B2 N1 P1 in P3m1 was studied in PET-OMat-S (machine-learned potential) (remark: without LO-TO splitting), where its maximum zone-center phonon frequency (no LO-TO splitting) equals 1090 1/cm.
Mn1 Ni1 in R-3m (under biaxial strain of +3% in the (0001) plane) was studied in MEAM (force field), where its strain-induced change in total energy equals 16.93 meV per atom and its average in-plane stress (tensile positive) equals 7.181 GPa.
Hf2ZrNbO8 in Pmm2 (+2% uniaxial strain along [100]) was studied in GGA-PBE (remark: doubtful), where its electronic DOS in a window of about ±0.4 eV centered on the Fermi energy equals 0.257 states/eV per atom.
W5Mo3 in P2 (at 4 GPa) was studied in rSCAN, where its electronic DOS in a window of about ±0.2 eV centered on the Fermi energy equals 0.457 states/eV per atom.
Sc2GaN3 in C2/m (on the lattice of Sc2AlN3) was studied in DFT-LDA, where its average nearest-neighbor distance equals 2.121 Å and its ⟨dNN⟩ (Ga site, 6-fold coordination) equals 2.131 Å.
BN in F-43m was studied in MACE-MPA-0 (machine-learned potential), where its cell volume per atom equals 6.0 Å³ per atom. When BN (F-43m) is measured, the volume is 5.91 Å³/atom (diffraction).
ordered Ge0.5Si0.5O2 in P2_1 (under biaxial strain of -0.5% in the (001) plane) was studied in HSE06@PBE, where its computed minimum direct energy gap equals 6.098 eV.
fcc cobalt (ferromagnetic) was studied in GGA-PBE, where its electronic DOS in a window of about ±0.4 eV centered on the Fermi energy equals 1.149 states/eV per atom, its spin polarization ratio near the Fermi energy equals -59.14 % and its maximum spin magnetic moment on a single atom equals 1.624 μ_B. Experiment gives Co (cubic close-packed (fcc), nanocrystalline, Fm-3m) an ordered moment of 1.8 μB (film, 21.6 nm, for Co, 300 K, SQUID magnetometry).
Within GGA-PBEsol, Hf2 O8 Ti1 Zr1 in I-4 (under biaxial strain of -2.4% in the (100) plane) is found to have a cell volume per atom of 10.5 Å³ per atom.
Within GGA-PBEsol, Co1 O1 Pd1 Se1 in R3m is found to have a heat of formation of -0.38 eV per atom.
Within r²SCAN, GeBiSbTe4 in R-3m is found to have a computed minimum direct energy gap of 0.615 eV. In experiments on GeBiSbTe4 (R-3m), the band gap is 0.2 eV (trigonal).
ZrTiS4 in R-3m was studied in r²SCAN, where its cell volume per atom equals 18.1 Å³ per atom.
Within GGA-PBE, Au1 Mn2 Zn1 in P4/mmm is found to have an electronic DOS in a window of about ±0.4 eV centered on the Fermi energy of 0.658 states/eV per atom and a maximum spin magnetic moment on a single atom of 3.349 μ_B.
Within SevenNet-0 (machine-learned potential), Sn2GeSi3N8 in Pm (-3.6% uniaxial strain along [001], other dimensions held) is found to have a strain-induced change in total energy of 12.51 meV per atom and a longitudinal stress in uniaxial tension (+) or compression (−) of -8.275 GPa.
TiO2 (titania) in C2/c was studied in GGA-PBEsol, where its a-axis length equals 8.016 Å, its unit-cell edge length b equals 13.99 Å, its length of lattice vector c equals 7.996 Å, its mass per unit volume equals 2.706 g cm⁻³, its average nearest-neighbor distance equals 1.805 Å and its interaxial angle β in the conventional cell equals 119.0 deg. Experimentally, TiO2 (α) has a density of 4.14 g/cm³.
Within PET-MAD-S 1.6 (machine-learned potential), rock-salt ScN in Fm-3m (+1.5% uniaxial strain along [001]) (remark: without LO-TO splitting) is found to have a maximum zone-center phonon frequency (no LO-TO splitting) of 373 1/cm. As measured, ScN (Fm-3m) has a highest zone-centre phonon of 340.7 cm⁻¹ (film, spectroscopic ellipsometry).